Calculated properties

Ag2Te4O11 (P-1)
functional: an optimally tuned hybrid (PBE-based, with a spin-orbit correction)
calculated lowest direct band gap minus fundamental band gap from the optimally tuned hybrid: 0.13 eV

Hg4TeSe3 (Pmm2)
functional: HSE06+D3
total magnetic moment per atom: 0.00 μB per atom

CaThMn4Ge4 (Cmmm), elements: Ge and Mn
functional: r²SCAN
lowest Ge–Mn antisite pair formation energy: 2.49 eV

SiS2 (P21/c)
functional: r2SCAN+rVV10
atomic volume: 22.8 A^3/atom
experiment: SiS2 (I-42d): volume 21.34 Å³/atom (diffraction)

CuMnCl3 (R-3)
functional: r2SCAN+U+rVV10
largest local moment: 4.49 Bohr magnetons
volume magnetization μ0M: 0.00 T
E(lowest non-FM order) − E(FM): -1 meV per magnetic atom

Ti4SiN2 (Cmcm)
functional: r²SCAN
bulk elastic modulus: 206 GPa

Zr3SnO8 (P-43m)
functional: G0W0 from r2SCAN
one-shot GW band gap: 6.07 eV

Pd5Se (C2/m), (21-1) slab, slab: large
functional: RPBE
Ead of S using RPBE: -1.06 eV